DFT results

Q: What does r2SCAN give for the (110) surface of rutile GeO2 in P42/mnm (12.5 Å film)?
A: The computed VBM–CBM gap is 2.03 eV.
Experimentally, bulk GeO2 (rutile, P42/mnm) has a band gap of 4.68 eV (10 K, optical absorption).

Task: estimate the HSE06@PBE result for WZ indium monophosphide.
Answer: computed VBM–CBM gap 1.33 eV
In the lab, InP (P63mc) shows a band gap of 1.42 eV (nanostructure, 300 K, photoluminescence).

Task: estimate the PBE result for a (110) film of CaTe (calcium monotelluride) (about 9 Å thick, with Zn for the outermost Ca) (remark: doubtful: the gap is so narrow that the bands may be crossed or inverted).
Answer: computed VBM–CBM gap 0.10 eV

Q: What does WC give for the HfPtBi(110) surface in I4mm (7.2 Å film)?
A: The computed VBM–CBM gap is 0.00 eV.